According to HSE06 hybrid DFT, InPt2SbTi2 (space group I-42d) (+1.2% (001) biaxial strain) has an atomic volume of 19.8 Å³/atom.
At the r2SCAN+rVV10 level, CuN3 (space group I41/amd) shows a calculated energy gap of 1.05 eV. When CuN3 (I41/a) is measured, the band gap is 4.17 eV.
According to TASK, MoO3 (space group Cmcm) (+1.6% biaxial strain in the (100) plane, other dimensions held) has a calculated smallest direct gap of 1.416 eV. In experiments on MoO3 (orthorhombic alpha-MoO3, Pnma), the smallest direct gap is 3.2 eV (nanostructure, diffuse reflectance spectroscopy).
At the r2SCAN+D3(BJ)-ATM level, C13H9BrN2O2Se (space group P2_1/c) shows an enthalpy of formation of -0.08 eV per atom.